{"compound": "Rh3IrSn4", "space_group": "Pm", "method": "DFT (r2SCAN)", "theoretical Eg [eV]": 0.0}
{"compound": "tetragonal CaMg14TiO16", "space_group": "P4/mmm, No. 123", "method": "hybrid DFT (HSE06)", "theoretical Eg [eV]": 1.6}
{"compound": "triclinic C9H17NO2", "space_group": "P-1, No. 2", "method": "hybrid DFT (HSE06)", "theoretical Eg [eV]": 6.6}
{"compound": "LaSe2", "space_group": "I4/mmm", "experimental value": "LaSe2 (P21/c): band gap = 1.06 eV (film, optical transmission)", "method": "hybrid DFT (HSE06)", "theoretical Eg [eV]": 0.0}
{"compound": "orthorhombic ScCrO4", "space_group": "Fddd, No. 70", "method": "hybrid DFT (HSE06)", "theoretical Eg [eV]": 1.5}
{"compound": "tetragonal Cr2Rh9Ir", "space_group": "P4/mmm, No. 123", "method": "DFT (r2SCAN)", "theoretical Eg [eV]": 0.0}
{"compound": "monoclinic GaTaOBr4", "space_group": "C2, No. 5", "method": "hybrid DFT (HSE06)", "theoretical Eg [eV]": 1.9}
{"compound": "ZnSc2S4 thiospinel", "experimental value": "band gap = 2.1 eV (spinel)", "method": "GW (G0W0@r²SCAN)", "theoretical Eg [eV]": 2.1}